Calculated properties

* V2MoPd(110) surface (space group P4/mmm), film 6.5 angstroms in thickness: HSE12s+SOC calculated energy band gap 0.00 eV
* ZrRh3Ge2(10-10) surface (space group P6_3/mmc), film 7.3 angstroms in thickness: r2SCAN mean density of states in a window of roughly ±0.2 eV centred on EF 0.619 states/eV per atom
* LiB6C (space group Amm2), neutral missing B atom (site 2 of 5), 64-atom simulation cell: r2SCAN+rVV10 cell spin magnetic moment 1 Bohr magnetons, largest atomic spin magnetic moment 0.389 Bohr magnetons
* blue gold (AuIn2), W at the Au position, 1 out of 8: PBEsol energy of substitution 3.27 eV
* PtHg (space group P4/mmm), (110) surface, 8.4 Å film: HSE06 calculated energy band gap 0.00 eV
* V5W2Cr(100) surface (space group I4/mmm), film 6.3 angstroms in thickness: HSE06 workfunction 4.98 eV
* V2Cr3 (space group I4/mmm): r2SCAN+rVV10 mean density of states in a window of roughly ±0.4 eV centred on EF 0.733 states/eV per atom
* Mg2Zn5S7 (space group R3m), Cd at the Zn position (site 5 of 5), 1 out of 15: HISS+SOC calculated maximum bandgap in the neighbourhood of the Fermi energy 3.868 eV, calculated energy gap between occupied and unoccupied states 3.868 eV
* Mg2La3In (space group C2/m), Cd at the In position, 1 out of 4: r2SCAN energy of substitution 0.59 eV
* Ba3Pd2Ga2 (space group Immm): PET-OMAD-S (machine-learned potential) (remark: without LO-TO splitting) top zone-centre optical mode 194 cm-1
* manganous sulfate (MnSO4) (space group Cmcm): BLYP+U largest atomic spin magnetic moment 4.667 Bohr magnetons; vs experimental value: ordered moment 4.8 μB (for Mn, 4.2 K, neutron powder diffraction)
* CsHg2GaSe4 (space group I222), (100) surface, 13.3 Å film: HSE06 ionisation energy 5.92 eV
* caesium hexafluoroplatinate(IV) (Cs2PtF6) (space group Fm-3m), (110) face, film 12.7 angstroms in thickness: vdW-DF-C09 electron affinity χ 4.05 eV
* Cs2HfBr2Cl3I (space group Fmm2): PBEsol polycrystalline longitudinal sound velocity 2.018 km/s, shear sound speed (polycrystalline) 1.144 km/s, Debye characteristic temperature from elastic data 115.9 K
* WMoIrAg, (001) film, about 10 Å thick (on the ordered crystal's own axes), with Ru for the outermost Mo: TM workfunction 4.83 eV
* strontium molybdate(VI) (SrMoO4) (space group I4_1/amd): r2SCAN calculated energy band gap 4.32 eV
* NiC4N2H8O4 (space group C2/m): r2SCAN+rVV10 effective mass of electrons 1.66 m_0
* V4MoPt5(110) surface (space group P4/mmm), film 7.6 angstroms in thickness: HSE06 workfunction 4.83 eV
* Ca3SiO (space group Imma), Se substituting for Si, 1 in 6: PBEsol energy of substitution -0.73 eV
* SrPtZn(100) surface (space group P4/nmm), film 10.8 angstroms in thickness: PET-MAD-S 1.6 (machine-learned potential) specific surface energy 0.92 J/m^2
* Pd12AuSn3 (space group P4/mmm), neutral Sn vacancy (site 1 of 2), 32-atom cell: r2SCAN+SOC mean density of states in a window of roughly ±0.4 eV centred on EF 0.794 states/eV per atom
* Ge3Si2 (space group I-4m2), Al at the Si position (site 1 of 2), 1 out of 20: r2SCAN+SOC (remark: doubtful: it includes the strain energy of another functional's geometry) energy of substitution 0.41 eV
* YPtAg(010) surface (space group Cmcm), film 4.8 angstroms in thickness: r2SCAN mean density of states in a window of roughly ±0.2 eV centred on EF 0.442 states/eV per atom
* ZrS2I2 (space group C2/m), neutral Zr antisite on the S site (site 1 of 2), 30-atom simulation cell: HSE06+D3(BJ) calculated energy gap between occupied and unoccupied states 0.875 eV, cell spin magnetic moment 2 Bohr magnetons, largest atomic spin magnetic moment 1.033 Bohr magnetons
* BaIn3Bi(100) surface (space group I4mm), film 9.8 angstroms in thickness: HISS (remark: doubtful: the cells may differ in a second way, such as a distortion that only some of them made, so their differences needn't come from the stated change) mean density of states in a window of roughly ±0.2 eV centred on EF 0.274 states/eV per atom
* Ba2SrMg(110) surface (space group P4/mmm), film 18.3 angstroms in thickness: PBEsol specific surface energy 0.41 J/m^2
* BaZrO3 (space group I4/mcm), Bi substituting for Zr, 1 in 8: DD-r2SCANH (remark: doubtful) calculated maximum bandgap in the neighbourhood of the Fermi energy 1.731 eV, cell spin magnetic moment 0.500 Bohr magnetons, largest atomic spin magnetic moment 0.094 Bohr magnetons; vs experimental value: undoped BaZrO3 (cubic perovskite, Pm-3m): band gap 5.3 eV
* Ca2Mg3Ga (space group R-3m): HSE06 single-crystal elastic constant C33 70.98 GPa, single-crystal elastic constant C44 23.08 GPa, ν (Hill average) 0.226
* Pd3Te4(10-11) surface (space group R-3m), film 10.5 angstroms in thickness: PBEsol specific surface energy 0.81 J/m^2
* Mg3Gd (space group Fm-3m): HSE06 (remark: not the ground state) calculated energy band gap 0.00 eV
* RbGdO2(11-20) surface (space group R-3m), film 3.5 angstroms in thickness: LDA total magnetic moment per atom 1.75 μ_B/atom
* rutile molybdenum(IV) oxide(110) surface, film 6.5 angstroms in thickness: PBEsol+DMFT calculated energy band gap 0.00 eV